First-principles data

Formula & Space group & Case & Theory & Remark & Result & observed \\
\hline
In2GaAl3P6 & P3m1 & Pb substituting for In (site 1 of 2), 1 in 6 & LAK & - & maximum local spin moment 0.139 μ_B & - \\
Cs2RuCl6 & Fm-3m & - & HSE06 & - & maximum local spin moment 1.618 μ_B & - \\
CuTa2O6 & P-1 & (100) surface, 3.6 Å film & r2SCAN+rVV10 & not the ground state & maximum local spin moment 0.685 μ_B & - \\
ZnCr2GeO6 & R3, no. 146 & - & vdW-DF-C09 & - & maximum local spin moment 2.836 μ_B & - \\
K5PdO2Br & P4/mmm, no. 123 & substitutional Ca on the K site (Ca_K) (10-fold site), 1/20 substitution & r2SCAN & - & maximum local spin moment 0.006 μ_B & - \\
Cs2MoOBr5(100) surface & I4mm, no. 107 & film thickness 7.5 Å & r2SCAN & - & maximum local spin moment 0.474 μ_B & - \\
RbErO2(11-20) surface & R-3m, no. 166 & film thickness 6.9 Å & PBEsol & - & maximum local spin moment 2.851 μ_B & - \\
KGaCr2O8 & C2/m, no. 12 & neutral O-site vacancy (V_O) (site 1 of 3), 36-atom simulation cell & HISS & doubtful: differences from other cells or methods may come from unequal k-meshes, smearings or other settings & maximum local spin moment 1.545 μ_B & - \\
Sr4FeSbO8 & Cmmm, no. 65 & - & r2SCAN & not the ground state & maximum local spin moment 4.032 μ_B & - \\
GdZnPO & R-3m, no. 166 & - & PBEsol+SOC & - & maximum local spin moment 6.720 μ_B; magnitude of the largest atomic orbital magnetic moment 0.027 μ_B & - \\
LiMnF4(110) surface & P21/c, no. 14 & film thickness 8.5 Å & LDA+U & - & maximum local spin moment 3.719 μ_B & - \\
Na3SbCo2O6 & C2/m & - & BLYP & - & maximum local spin moment 2.554 μ_B & ordered moment = 1.79 μB (for Co, 1.5 K, neutron powder diffraction) \\
KNiIrCl6 & P312 & - & PBEsol & - & maximum local spin moment 1.403 μ_B & - \\
YCr2O6(11-20) surface & P-31m, no. 162 & film thickness 9.8 Å & HSE12s & - & maximum local spin moment 1.829 μ_B & - \\
CrRuFeGe & R3m, no. 160 & - & LDA & - & maximum local spin moment 1.936 μ_B & - \\
MgMnF4 & C2/c, no. 15 & - & vdW-DF2 & - & maximum local spin moment 4.568 μ_B & - \\
CaMnCl4 & P2/m & sheet, 2 layers & LDA & - & maximum local spin moment 4.791 μ_B & - \\
Cs4CdFeF8 & Cmmm, no. 65 & - & r2SCAN & - & maximum local spin moment 3.526 μ_B; alloy formation enthalpy from the I4/mmm parent compounds Cs2CdF4 and Cs2FeF4 -2.750 meV per atom & - \\
RbAmO2F2 & R-3m & (11-20) surface, 8.5 Å film & r2SCAN & - & maximum local spin moment 3.502 μ_B & - \\
MnAt2 & C2/m, no. 12 & - & BEEF-vdW & - & maximum local spin moment 4.379 μ_B & - \\
SrMnF6 & R-3m & - & HISS & - & maximum local spin moment 2.671 μ_B & - \\
CaMnCl6 & C2, no. 5 & - & rVV10 & - & maximum local spin moment 2.791 μ_B & - \\
Ba8AgAs5 & I-4, no. 82 & substitutional Ge on the As site (Ge_As) (site 1 of 2), x_Ge = 5% & MS1 & doubtful: differences from other cells or methods may come from unequal k-meshes, smearings or other settings & maximum local spin moment 0.256 μ_B & - \\
Gd2NCl3 & Pbcn, no. 60 & - & r2SCAN & - & maximum local spin moment 6.762 μ_B & - \\